According to r2SCAN meta-GGA, ordered Ta$_{0.375}$Nb$_{0.625}$ [R32, rhombohedral] has a volume of 18.5 Å³/atom. According to DFT (PBEsol), Zr$_5$S$_4$ [I4/m, tetragonal] (pressure: 20 GPa) has a volume of 16.8 Å³/atom. According to r2SCAN meta-GGA, CdHg$_3$Zn$_3$Te$_7$ [R3m, rhombohedral] has a volume of 32.4 Å³/atom. According to vdW-DF3-opt2, ZnAu$_2$Ga [P6$_3$/mmc, hexagonal] has a volume of 17.6 Å³/atom. At the HSE06 hybrid DFT level, Ga2S2Te [I41md] (-2% biaxial strain in the (110) plane) shows a volume of 25.5 Å³/atom. At the DFT (PBEsol) level, ordered In$_{0.25}$Ga$_{0.75}$P$_{0.5}$Sb$_{0.5}$ [Cmm2, orthorhombic] shows a volume of 25.5 Å³/atom. At the HSE06 hybrid DFT level, MgAu$_2$CoC [P4/mmm, tetragonal] shows a volume of 14.7 Å³/atom. According to r2SCAN+D3(BJ), Hf3TiS8 [R-3m] has a volume of 22.0 Å³/atom. According to DFT (PBE), PrNiP [P6$_3$/mmc, hexagonal] has a volume of 18.7 Å³/atom. At the SevenNet-0 (machine-learned potential) level, Sr$_8$Ir$_4$CoPt$_3$ [R3m, rhombohedral] shows a volume of 34.8 Å³/atom. According to DFT (PBEsol), In$_2$Ge$_2$S$_7$ [Fd$\bar{3}$m, cubic] (pressure: 4 GPa) has a volume of 19.4 Å³/atom. At the r2SCAN meta-GGA level, Pb5CdSe3Te3 [P3m1] (-3% biaxial strain in the (11-20) plane) shows a volume of 30.0 Å³/atom. According to r2SCAN-L, BaSiO3 [P212121] has a volume of 16.0 Å³/atom. According to PBEsol+D3, Mg2CdZnTe4 [Pmm2] has a volume of 31.2 Å³/atom. At the r2SCAN+rVV10 level, PtGe$_2$O$_4$ [P2$_1$/c, monoclinic] shows a volume of 11.9 Å³/atom. According to MEAM (force field), MnFe14Co [Cmmm] (+0.5% uniaxial strain along [100]) has a volume of 11.7 Å³/atom. At the CHGNet 0.3.0 (machine-learned potential) level, ordered NbMo$_{2.5}$W$_{2.5}$ [P2/c, monoclinic] (+0.5% isotropic strain within the (001) plane) shows a volume of 16.4 Å³/atom. At the MACE-MPA-0 (machine-learned potential) level, Ag$_3$AsS$_3$Te [R3m, rhombohedral] shows a volume of 33.8 Å³/atom. At the r2SCAN+rVV10 level, Sn2ZnO3 [P21/m] shows a volume of 17.3 Å³/atom. At the HSE06 hybrid DFT level, red lead [Pbam, orthorhombic] (+0.5% isotropic strain within the (001) plane) shows a volume of 17.6 Å³/atom. In experiments on unstrained Pb3O4 (P42/mbc), the volume is 18.20 Å³/atom (293 K, diffraction). At the DFT-LDA level, PdIn5 [P4/mmm] (+1.5% uniaxial strain along [110]) shows a volume of 24.1 Å³/atom. At the r2SCAN+D3(BJ) level, ordered VS$_{0.8}$Se$_{1.2}$ [P3m1, trigonal] (under uniaxial strain of -2.4% in the [1$\bar{1}$00] direction) shows a volume of 18.3 Å³/atom. At the rMS-RPBEl level, Y$_2$BiO$_2$ [I4/mmm, tetragonal] shows a volume of 20.6 Å³/atom. According to SevenNet-l3i5 (machine-learned potential), CuV$_3$O$_8$ [C2/m, monoclinic] (+0.5% isotropic strain within the (010) plane) has a volume of 13.0 Å³/atom. At the DFT (PBEsol) level, ordered In$_{0.25}$Ga$_{0.75}$As$_{0.25}$Sb$_{0.75}$ [P3m1, trigonal] shows a volume of 28.6 Å³/atom. According to PET-MAD-S 1.6 (machine-learned potential), Mg2SnS2Te [I4/mmm] has a volume of 23.6 Å³/atom. At the BEEF-vdW level, Pd2Sn3 [P-3m1] shows a volume of 22.7 Å³/atom. According to r2SCAN+rVV10, Fe$_3$SnTe$_2$ [P6$_3$/mmc, hexagonal] has a volume of 21.3 Å³/atom. At the BEEF-vdW level, Y$_2$Co$_2$In [Immm, orthorhombic] shows a volume of 20.2 Å³/atom. According to r2SCAN meta-GGA, HfNb2MoC4 [C2/m] (-0.75% uniaxial strain along [001]) has a volume of 11.2 Å³/atom. According to DFT (PBEsol), La2Er2In2O [I4/mmm] has a volume of 26.2 Å³/atom. According to rev-vdW-DF2, Ge5S2Se4Te4 [P3m1] has a volume of 23.9 Å³/atom.